Computed values

With DFT-PBE, we obtain for Be₂NiSiS₄ (Pmn2₁) a cell volume per atom of 15.4 Å³/atom. With r2SCAN+rVV10, we obtain for NaNO2 (Imm2) a cell volume per atom of 12.6 Å³/atom. In experiments on it, the volume is 13.92 Å³/atom (diffraction). With DFT-PBE, we obtain for defect chalcopyrite ZnGa₂Se₄ a cell volume per atom of 25.1 Å³/atom. Calculations on ScNiIr (Imma) with DFT-r2SCAN yield a cell volume per atom of 14.9 Å³/atom. Calculations on Rb₂NaMnF₆ (I4/mmm) with r2SCAN+U yield a cell volume per atom of 15.0 Å³/atom. In the lab, it shows a volume of 15.15 Å³/atom (diffraction). Calculations on MnCl₃ (R3̄c) with r2SCAN+rVV10 yield a cell volume per atom of 21.1 Å³/atom. With DFT-r2SCAN, we obtain for Li₂PbOs₂O₇ (I4/mmm) a cell volume per atom of 11.2 Å³/atom. Calculations on Li₂BeH₄ (I4̄2d) with DFT-r2SCAN yield a cell volume per atom of 8.6 Å³/atom. Experimentally, Li2BeH4 (P21/c) has a volume of 8.76 Å³/atom (293 K, diffraction).